With r2SCAN, we obtain for CuGaSiSe4 in I-4 (at 600 K) a lattice thermal conductivity κL of 3.3 W/mK, a κ_lat without phonon-isotope scattering of 3.3 W/mK, a lattice thermal conductivity at a grain size of 100 nm of 2.0 W/mK, a lattice thermal diffusivity (D_lat) of 1.9 mm²/s, an isochoric volumetric heat capacity of 1.74 MJ/(m³ K) and a heat-capacity-weighted anharmonic phonon linewidth as a percentage of frequency of 3.6. Calculations on BaS2 in I4/mcm (at 300 K) with r²SCAN+rVV10 yield a lattice thermal conductivity κL of 3.2 W/mK, a κ_lat without phonon-isotope scattering of 3.2 W/mK, a lattice thermal conductivity at a grain size of 100 nm of 2.2 W/mK, a lattice thermal diffusivity (D_lat) of 2.3 mm²/s, an isochoric volumetric heat capacity of 1.41 MJ/(m³ K) and a heat-capacity-weighted anharmonic phonon linewidth as a percentage of frequency of 2.5. Calculations on CuBO2 in I-42d (at 600 K) with r2SCAN yield a lattice thermal conductivity κL of 3.1 W/mK, a κ_lat without phonon-isotope scattering of 3.1 W/mK, a lattice thermal conductivity at a grain size of 100 nm of 3.0 W/mK, a lattice thermal diffusivity (D_lat) of 0.70 mm²/s, an isochoric volumetric heat capacity of 4.45 MJ/(m³ K) and a heat-capacity-weighted anharmonic phonon linewidth as a percentage of frequency of 7.9. With r²SCAN+rVV10, we obtain for MnSeS in R3m (at 600 K) a lattice thermal conductivity κL of 12 W/mK, a κ_lat without phonon-isotope scattering of 12 W/mK, a lattice thermal conductivity at a grain size of 100 nm of 7.9 W/mK, a lattice thermal diffusivity (D_lat) of 5.7 mm²/s, an isochoric volumetric heat capacity of 2.03 MJ/(m³ K) and a heat-capacity-weighted anharmonic phonon linewidth as a percentage of frequency of 1.1. Calculations on ZnMnGa4S8 in P-4 (at a temperature of 600 K) with r2SCAN yield a lattice thermal conductivity κL of 5.3 W/mK, a κ_lat without phonon-isotope scattering of 5.3 W/mK, a lattice thermal conductivity at a grain size of 100 nm of 3.1 W/mK, a lattice thermal diffusivity (D_lat) of 2.8 mm²/s, an isochoric volumetric heat capacity of 1.88 MJ/(m³ K) and a heat-capacity-weighted anharmonic phonon linewidth as a percentage of frequency of 2.2. Calculations on CuMnSbS4 in Imma (at a temperature of 300 K) with r2SCAN (remark: metallic, and in good metals electrons carry most of the heat; the lattice part leaves out scattering by electrons, so may be too high) yield a κL along a of 3.7 W/mK, a lattice thermal conductivity along the b axis of 4.3 W/mK and a κph ∥ c of 3.6 W/mK. Calculations on SnGeSe2 in Pmc21 (at 600 K) with r²SCAN+rVV10 yield a lattice thermal conductivity κL of 0.95 W/mK, a κ_lat without phonon-isotope scattering of 0.96 W/mK, a lattice thermal conductivity at a grain size of 100 nm of 0.84 W/mK, a lattice thermal diffusivity (D_lat) of 0.59 mm²/s, an isochoric volumetric heat capacity of 1.62 MJ/(m³ K) and a heat-capacity-weighted anharmonic phonon linewidth as a percentage of frequency of 4.4. With r²SCAN+U, we obtain for Ca2MnTaO6 in P21/m (at 600 K) a κL along a of 2.6 W/mK, a lattice thermal conductivity along the b axis of 3.2 W/mK and a κph ∥ c of 2.5 W/mK. Calculations on BiNi2InO6 in R3 (at 600 K) with r²SCAN+U yield a κL along a of 5.2 W/mK, a lattice thermal conductivity along the b axis of 5.2 W/mK and a κph ∥ c of 5.3 W/mK. With r2SCAN, we obtain for TiRu3O8 in Immm (at 300 K) (remark: metallic, and in good metals electrons carry most of the heat; the lattice part leaves out scattering by electrons, so may be too high) a κL along a of 20 W/mK, a lattice thermal conductivity along the b axis of 15 W/mK and a κph ∥ c of 18 W/mK. Calculations on Sr6CdZr(BO3)6 in R-3 (at 300 K) with r2SCAN yield a lattice thermal conductivity κL of 1.5 W/mK, a κ_lat without phonon-isotope scattering of 1.5 W/mK, a lattice thermal conductivity at a grain size of 100 nm of 1.3 W/mK, a lattice thermal diffusivity (D_lat) of 0.64 mm²/s, an isochoric volumetric heat capacity of 2.26 MJ/(m³ K) and a heat-capacity-weighted anharmonic phonon linewidth as a percentage of frequency of 4.2. When Er2SiO5 (C2/c) is measured, the thermal conductivity is 1.3 W/(m K) (polycrystal, 295 K, hot disk). Calculations on B-type Er2SiO5 (at a temperature of 300 K) with r2SCAN yield a lattice thermal conductivity κL of 3.7 W/mK, a κ_lat without phonon-isotope scattering of 3.7 W/mK, a lattice thermal conductivity at a grain size of 100 nm of 2.5 W/mK, a lattice thermal diffusivity (D_lat) of 1.6 mm²/s, an isochoric volumetric heat capacity of 2.31 MJ/(m³ K) and a heat-capacity-weighted anharmonic phonon linewidth as a percentage of frequency of 1.8.